Simulation summary

GLLB-SC predicts that Cd2HgF6 (space group P-3m1) (+3% biaxial strain in (0001), no Poisson relaxation) has a calculated band gap of 4.48 eV.

EAM (force field) predicts that FeCo7 (space group Fmmm) has a Voigt–Reuss–Hill shear modulus of 55.43 GPa and a Young's modulus (Voigt–Reuss–Hill average) of 150.0 GPa.

DFT-PBEsol predicts that cobalt(II,III) oxide (Co3O4) (space group Fd-3m) (remark: doubtful: a reported test of magnetic order or of stability may not show what is said of it) has a magnetic moment of 0.43 μB per atom.

DFT-PBE gives Ti10FeSb5 (space group I422) a unit-cell parameter a of 10.50 angstrom and a lattice parameter c of 5.232 angstrom.

PET-MAD-S 1.6+D3(BJ) (machine-learned potential) predicts that In6PAs3Sb2 (space group Pmm2) has a min. optical phonon freq. at Γ (imag. as negative) of 33.65 cm-1.

LAK gives MnNiAgCd (space group P4mm) (using the MnNiAgGa cell parameters) a magnetic moment of 1.05 μB per atom.

In experiments on FePO4 (Pnma), the ordered moment is 4.15 μB (for Fe, at 2 K, by neutron diffraction, on a powder). DFT-PBE predicts that alpha-FePO4 (space group P3121) (remark: not the ground state) has a maximum spin magnetic moment on a single atom of 3.973 μB.

When Sn (I41/amd) is measured, the volume is 27.06 Å³/atom (298 K, diffraction). TPSS predicts that simple hexagonal tin has a volume per atom of 27.6 A^3/atom.